First-principles data

formula, symmetry, case, method, result, experimental value
K3MgCo2F9, P4/mmm, -, r²SCAN+U, crystal density 3.62 g/cm3; E_compound − E_competing phases 2 meV/atom, -
Ta3Co2B3Te, C2/m, -, r²SCAN+rVV10, net magnetization 0.00 μB/atom, -
Ba1 C1 F2 Mn1 O3, "P6_3/m, no. 176", -, r²SCAN+rVV10, crystal density 4.79 g/cm3; E_compound − E_competing phases -4 meV/atom; cohesive energy of the solid 5.67 eV per atom, -
Co1 Ta2, "Fd-3m, no. 227", -, r²SCAN, crystal density 14.82 g/cm3; E_compound − E_competing phases 191 meV/atom; cohesive energy of the solid 6.87 eV per atom; Fermi-level density of states 0.89 per eV per atom, -
SrZnGe, P-6m2, -, r²SCAN, crystal density 5.08 g/cm3; cohesive energy of the solid 2.99 eV per atom; Fermi-level density of states 0.279 per eV per atom, -
Al2 Be3 Ni1, "Cmcm, no. 63", -, PBEsol, enthalpy of formation -0.28 eV per atom, -
La(CO3)F, P-62m, -, PBE0, volume 12.4 A^3/atom, -
TiO2(B), -, -, r²SCAN, crystal density 3.72 g/cm3; cohesive energy of the solid 6.78 eV per atom, "density 3.73 g/cm³ (TiO2(B), monoclinic); TiO2 (rutile, P42/mnm): cohesive energy 6.6 eV per atom"
Co1 Fe3 Mg2 O6, "C2/m, no. 12", -, r²SCAN+U, net magnetization 0.00 μB/atom, -
B4 Cu1 Mg3, "P-6m2, no. 187", -, r²SCAN, volume 11.3 A^3/atom, -
MgBeSiO4, I-4, -, r²SCAN, crystal density 2.85 g/cm3, -
ordered YAs0.25P0.75, "R-3m, no. 166", -, r²SCAN, crystal density 4.65 g/cm3; E_compound − E_competing phases 2 meV/atom; cohesive energy of the solid 5.54 eV per atom; Fermi-level density of states 0.08 per eV per atom, -
I1 Sb1, "C2/m, no. 12", -, rev-vdW-DF2, volume 38.2 A^3/atom, -
rhombohedral PbZrO3, "R3c, no. 161", "gap: HSE06, wavelength: 589, thickness: 500", r²SCAN+rVV10 with independent particles and HSE06's gap, IPA optical dielectric constant 5.39, PbZrO3 (Pbam): electronic permittivity 4.8
Bi2 F17 Fe3 Na2, "P-1, no. 2", -, HSE06, computed Eg (direct) 3.99 eV, -
Cu1 S2 Sc1, "P3m1, no. 156", -, r²SCAN+D3, net magnetization 0.00 μB/atom, -
Bi3 Rb1 Te6 Tl2, "P-3m1, no. 164", -, r²SCAN+rVV10, net magnetization 0.00 μB/atom, -
Co1 Li1 O4 Ti1, "Imma, no. 74", -, r²SCAN+U, net magnetization 0.00 μB/atom, -
Au1 Ga1 Se4 Tl2, "I4/mcm, no. 140", -, r²SCAN+rVV10, enthalpy of formation -0.46 eV per atom, -
In1 O8 Rb3 V2, "P-3m1, no. 164", -, r²SCAN, crystal density 4.28 g/cm3; E_compound − E_competing phases -11 meV/atom; cohesive energy of the solid 5.02 eV per atom, -
Ge1 Pb1 S1 Te1, "R3m, no. 160", -, PBE, crystal density 6.48 g/cm3; E_compound − E_competing phases 58 meV/atom; cohesive energy of the solid 3.32 eV per atom, -
Fe2 Mn1 S4, "I-42m, no. 121", -, r²SCAN+rVV10, net magnetization 0.00 μB/atom, -
Tb1 Te3, "Cmcm, no. 63", -, r²SCAN+rVV10, crystal density 7.46 g/cm3; E_compound − E_competing phases -23 meV/atom; Fermi-level density of states 0.19 per eV per atom, -
MnGeF6, R-3, -, HSE06, computed band gap Eg 5.25 eV, -
Li2Ba4Bi3, I4/mmm, -, r²SCAN, computed band gap Eg 0.00 eV, -
pyrophanite (MnTiO3), "R-3, no. 148", -, r²SCAN+U, crystal density 4.59 g/cm3; E_compound − E_competing phases -32 meV/atom, density 4.54 g/cm³ (298 K)
K1 Nb3 O8, "P2_1/m, no. 11", -, r²SCAN+rVV10, G-modulus 22.3 GPa; E 60.4 GPa, -
Al1 Co5 Ga2 Ti3, "P3m1, no. 156", -, PBE, computed band gap Eg 0.00 eV, -
Ag1 Au1 Se1, "Cmcm, no. 63", -, an optimally tuned hybrid (PBE-based), optimally tuned αSR 24.9 %; spatial spread of the Wannier orbital on which the hybrid functional is tuned 2.93 Å², -
RbYTeS, P-3m1, -, r²SCAN+rVV10, enthalpy of formation -1.88 eV per atom, -
Ag2 Ge1 Ra1 Te4, "I222, no. 23", -, r²SCAN, computed band gap Eg 0.00 eV, -
LiAuS, Fddd, -, PBE, volume 19.5 A^3/atom, "volume 18.69 Å³/atom (153 K, diffraction)"